[MEAM (force field)] Co3Fe in I4/mmm: elastic constant C44 = 120.1 GPa, Poisson's ratio (Hill average) = 0.331, longitudinal speed of sound in a polycrystal = 6.127 km/s, transverse speed of sound in a polycrystal = 3.081 km/s, elastic Debye temperature = 458.0 K
[SevenNet-0 (machine-learned potential)] Ti2ScBa3O9 in P-3m1: elastic constant C44 = 70.81 GPa, Poisson's ratio (Hill average) = 0.267, longitudinal speed of sound in a polycrystal = 6.527 km/s, transverse speed of sound in a polycrystal = 3.682 km/s, elastic Debye temperature = 509.5 K
[PET-OMat-S (machine-learned potential)] Ru7Ti2Ta3 in P-3m1: elastic constant C44 = 18.29 GPa, highest zone-centre vibration of the computed cell = 316.4 cm⁻¹, Poisson's ratio (Hill average) = 0.414, longitudinal speed of sound in a polycrystal = 4.929 km/s, transverse speed of sound in a polycrystal = 1.885 km/s, elastic Debye temperature = 253.4 K
[EAM (force field)] Pd2Co5Fe in P3m1: elastic constant C44 = 51.70 GPa, Poisson's ratio (Hill average) = 0.354, longitudinal speed of sound in a polycrystal = 5.078 km/s, transverse speed of sound in a polycrystal = 2.412 km/s, elastic Debye temperature = 350.3 K
[PET-OMat-S (machine-learned potential)] NiMgN in P4/mmm: elastic constant C44 = 36.46 GPa, Poisson's ratio (Hill average) = 0.303, longitudinal speed of sound in a polycrystal = 6.796 km/s, transverse speed of sound in a polycrystal = 3.615 km/s, elastic Debye temperature = 529.1 K
[DFT-PBEsol] BaSrO2 in P4/mmm: elastic constant C44 = 42.20 GPa, Poisson's ratio (Hill average) = 0.270, longitudinal speed of sound in a polycrystal = 5.069 km/s, transverse speed of sound in a polycrystal = 2.846 km/s, elastic Debye temperature = 354.1 K
[PET-OMat-S (machine-learned potential)] Cu9YMg2 in R-3m: elastic constant C44 = 38.72 GPa, Poisson's ratio (Hill average) = 0.325
[PET-MAD-S 1.6 (machine-learned potential)] InCuAgAu2 in R3m: elastic constant C44 = 32.28 GPa, Poisson's ratio (Hill average) = 0.425, longitudinal speed of sound in a polycrystal = 3.061 km/s, transverse speed of sound in a polycrystal = 1.104 km/s, elastic Debye temperature = 143.7 K
[Stillinger-Weber (force field)] Cd4ZnS5 in I-4: elastic constant C44 = 41.93 GPa, highest zone-centre vibration of the computed cell = 422.8 cm⁻¹, Poisson's ratio (Hill average) = 0.249, longitudinal speed of sound in a polycrystal = 4.908 km/s, transverse speed of sound in a polycrystal = 2.836 km/s, elastic Debye temperature = 325.9 K
[SevenNet-l3i5 (machine-learned potential)] Sc2SbS in R-3m: elastic constant C44 = 42.28 GPa, Poisson's ratio (Hill average) = 0.333, longitudinal speed of sound in a polycrystal = 5.338 km/s, transverse speed of sound in a polycrystal = 2.672 km/s, elastic Debye temperature = 320.9 K
[DFT-PBEsol] RuLa2Si in R3m: elastic constant C44 = 5.29 GPa
[MACE-MPA-0 (machine-learned potential)] PtRh2 in I4/mmm: elastic constant C44 = 146.9 GPa, Poisson's ratio (Hill average) = 0.311, longitudinal speed of sound in a polycrystal = 5.308 km/s, transverse speed of sound in a polycrystal = 2.780 km/s, elastic Debye temperature = 378.8 K
[DFT-PBEsol] Mo3InS3 in P63/m: elastic constant C44 = 22.80 GPa, Poisson's ratio (Hill average) = 0.267, longitudinal speed of sound in a polycrystal = 3.491 km/s, transverse speed of sound in a polycrystal = 1.969 km/s, elastic Debye temperature = 242.9 K
[DFT-PBEsol] RhRb3Cl6 in P-3m1: elastic constant C44 = 4.21 GPa, Poisson's ratio (Hill average) = 0.227, longitudinal speed of sound in a polycrystal = 2.469 km/s, transverse speed of sound in a polycrystal = 1.468 km/s, elastic Debye temperature = 149.8 K
[MEAM (force field)] Ni3CoFe in R3m: elastic constant C44 = 67.49 GPa, Poisson's ratio (Hill average) = 0.318, longitudinal speed of sound in a polycrystal = 5.944 km/s, transverse speed of sound in a polycrystal = 3.068 km/s, elastic Debye temperature = 457.5 K
[PET-OMat-S (machine-learned potential)] Al6GaInN8 in P3m1: elastic constant C44 = 95.68 GPa, Poisson's ratio (Hill average) = 0.250, Vickers hardness (empirical estimate) = 16.03 GPa
[PET-MAD-S 1.6 (machine-learned potential)] SrZn2AlSi in I4mm: elastic constant C44 = 49.12 GPa, Poisson's ratio (Hill average) = 0.224, longitudinal speed of sound in a polycrystal = 5.059 km/s, transverse speed of sound in a polycrystal = 3.018 km/s, elastic Debye temperature = 368.9 K
[SevenNet-l3i5 (machine-learned potential)] Zn2BeMgO4 in I-42m: elastic constant C44 = 86.21 GPa, Poisson's ratio (Hill average) = 0.327, longitudinal speed of sound in a polycrystal = 6.997 km/s, transverse speed of sound in a polycrystal = 3.545 km/s, elastic Debye temperature = 536.0 K
[PET-OMat-S (machine-learned potential)] VPt12Pd3 in P4/mmm: elastic constant C44 = 76.35 GPa, Poisson's ratio (Hill average) = 0.384
[PET-OMAD-S (machine-learned potential)] hexagonal WSi2: elastic constant C44 = 126.7 GPa, Poisson's ratio (Hill average) = 0.239, longitudinal speed of sound in a polycrystal = 6.306 km/s, transverse speed of sound in a polycrystal = 3.693 km/s, elastic Debye temperature = 514.2 K; vs experiment: WSi2 (I4/mmm): Poisson's ratio = 0.14, Debye temperature = 715 K
[SevenNet-l3i5 (machine-learned potential)] Mg6Ba2Si3 in P-62m: elastic constant C44 = 13.75 GPa, highest zone-centre vibration of the computed cell = 244.5 cm⁻¹, Poisson's ratio (Hill average) = 0.294, longitudinal speed of sound in a polycrystal = 4.591 km/s, transverse speed of sound in a polycrystal = 2.479 km/s, elastic Debye temperature = 276.4 K
[MACE-MPA-0 (machine-learned potential)] Al2Sm2SrO7 in I4/mmm: elastic constant C44 = 121.3 GPa, Poisson's ratio (Hill average) = 0.251; vs experiment: Poisson's ratio = 0.223 (polycrystal, sound velocity)
[PET-OMat-S (machine-learned potential)] CuNb2C MAX phase: elastic constant C44 = 53.11 GPa, Poisson's ratio (Hill average) = 0.326, longitudinal speed of sound in a polycrystal = 5.658 km/s, transverse speed of sound in a polycrystal = 2.876 km/s, elastic Debye temperature = 396.0 K
[MACE-MPA-0 (machine-learned potential)] Ti2Ni2Sn in P42/mnm: elastic constant C44 = 52.63 GPa, Poisson's ratio (Hill average) = 0.324, longitudinal speed of sound in a polycrystal = 5.343 km/s, transverse speed of sound in a polycrystal = 2.729 km/s, elastic Debye temperature = 370.2 K
[SevenNet-0 (machine-learned potential)] Hf5ZrVN7 in R3m (remark: not the ground state): elastic constant C44 = 92.35 GPa, Poisson's ratio (Hill average) = 0.369
[SevenNet-0 (machine-learned potential)] Sn2Cs2O3 in R-3m: elastic constant C44 = 5.32 GPa, Poisson's ratio (Hill average) = 0.223
[PET-MAD-S 1.6 (machine-learned potential)] InCuSe2 in I-42m: elastic constant C44 = 5.22 GPa, Poisson's ratio (Hill average) = 0.316; vs experiment: InCuSe2 (I-42d): Poisson's ratio = 0.35 (polycrystal, 295 K, from pulse-echo speeds of sound)
[DFT-PBEsol] PdCa3Ba in P6_3/mmc: elastic constant C44 = 9.87 GPa, Poisson's ratio (Hill average) = 0.262, longitudinal speed of sound in a polycrystal = 3.015 km/s, transverse speed of sound in a polycrystal = 1.711 km/s, elastic Debye temperature = 168.6 K
[PET-OMAD-S (machine-learned potential)] Au4HfMg3 in P4/mmm: elastic constant C44 = 58.36 GPa, Poisson's ratio (Hill average) = 0.346
[DFT-PBEsol] YLi3As2 in P-3m1: elastic constant C44 = 50.52 GPa, Poisson's ratio (Hill average) = 0.171, longitudinal speed of sound in a polycrystal = 5.410 km/s, transverse speed of sound in a polycrystal = 3.409 km/s, elastic Debye temperature = 434.8 K
[MACE-MPA-0 (machine-learned potential)] SnPb6S7 in R-3: elastic constant C44 = 36.48 GPa, Poisson's ratio (Hill average) = 0.291
[SevenNet-l3i5 (machine-learned potential)] CuAg8 in P-31m: elastic constant C44 = 20.68 GPa, Poisson's ratio (Hill average) = 0.393, longitudinal speed of sound in a polycrystal = 3.623 km/s, transverse speed of sound in a polycrystal = 1.522 km/s, elastic Debye temperature = 197.7 K